r2SCAN+U run on MnTcI2Br4 [C2] finished: theoretical density = 4.50 g/cm^3, E_hull (compound itself excluded from the hull) = 11 meV/atom
r2SCAN+rVV10 run on La4BiO4I [P4/mmm] finished: net magnetic moment μ = 0.00 Bohr magnetons per atom
r2SCANh run on Mg5CdS6 [P31m] finished: atomic volume = 23.0 Å³ per atom
r2SCAN+D4 run on HfMoO4(SeO3) [P3] finished: theoretical density = 4.44 g/cm^3, E_hull (compound itself excluded from the hull) = 38 meV/atom
r²SCAN run on NaLi4F5 [I4/mmm] finished: atomic volume = 9.0 Å³ per atom
PBE run on SrBiF5 [C2/c] finished: theoretical density = 6.14 g/cm^3, E_hull (compound itself excluded from the hull) = 12 meV/atom, cohesive energy (E_coh) = 4.48 eV per atom
PBE run on ScHfAu [F-43m] finished: ΔEf = -0.17 eV per atom
HSEsol run on Sr7Br12 [R-3] finished: net magnetic moment μ = 0.00 Bohr magnetons per atom
r²SCAN run on HfSn2O6 [P42/mnm] finished: theoretical bandgap = 3.09 eV
r²SCAN run on FeCo2Ni [I-4] finished: atomic volume = 11.0 Å³ per atom
r2SCAN+rVV10 run on Ni(NH3)2Br2 [Cm] finished: atomic volume = 12.1 Å³ per atom
r²SCAN run on BaCd2Ge2 [I4/mmm] finished: atomic volume = 25.1 Å³ per atom; vs experiment: volume 25.03 Å³/atom (298 K, diffraction)
PBE run on Sc2Pt2SnTe [I-42d] finished: theoretical density = 9.11 g/cm^3, E_hull (compound itself excluded from the hull) = -25 meV/atom, cohesive energy (E_coh) = 5.25 eV per atom
r²SCAN run on La5S8I15 [Cm] finished: theoretical minimum direct energy gap = 2.36 eV
r2SCAN+U+rVV10 run on Na2CrF4 [P21/c] finished: atomic volume = 12.4 Å³ per atom; vs experiment: volume 12.92 Å³/atom (diffraction)
r²SCAN run on PdCuAu [I4mm] finished: theoretical density = 13.90 g/cm^3, cohesive energy (E_coh) = 3.92 eV per atom, D(EF) = 0.29 per eV per atom
PBEsol run on Co8VS8 [Fm-3m] finished: ΔEf = -0.57 eV per atom
r²SCAN run on Cu3FeSnS5 [C222] finished: net magnetic moment μ = 0.00 Bohr magnetons per atom
rev-vdW-DF2 run on NaDyS2 [R-3m] finished: atomic volume = 22.3 Å³ per atom
PBE run on Hf2IrGe [P21/m] finished: net magnetic moment μ = 0.00 Bohr magnetons per atom
r2SCAN+rVV10 run on sodium cobalt oxide (NaCoO2) [Pna21] finished: net magnetic moment μ = 0.00 Bohr magnetons per atom
r2SCAN+rVV10 run on NaAg2EuTe4 [I4mm] finished: ΔEf = -0.77 eV per atom
r²SCAN run on MnOsF6 [P-1] finished: highest magnetic moment on any atom = 4.14 μ_B, magnetisation μ0M = 0.33 T
HSE06 run on CsKHfF6 [P3m1] finished: theoretical minimum direct energy gap = 9.20 eV, theoretical density = 4.52 g/cm^3, E_hull (compound itself excluded from the hull) = 18 meV/atom
r2SCAN+D4 run on Si4(NH3)NH4Br7 [P1], no spin finished: theoretical density = 2.57 g/cm^3
r²SCAN run on MoSeI [F-43m] finished: ΔEf = -0.59 eV per atom
r²SCAN run on Th2Au2Sn [P4/mbm] finished: atomic volume = 25.6 Å³ per atom
r²SCAN run on buetschliite (K2Ca(CO3)2) finished: ΔEf = -2.17 eV per atom
r²SCAN run on Hf3Ir5B2 [P4/mbm] finished: ΔEf = -0.89 eV per atom
r²SCAN run on BaZnSn [P63/mmc] finished: atomic volume = 31.7 Å³ per atom; vs experiment: volume 31.37 Å³/atom (diffraction)
r²SCAN run on LiMnRhAs [F-43m] finished: ΔEf = -0.50 eV per atom
an optimally tuned hybrid (PBE-based, with a spin-orbit correction) run on tetragonal caesium lead bromide finished: theoretical energy difference ΔEg between the smallest direct and fundamental band gaps using the optimally tuned (OT) hybrid = 0.00 eV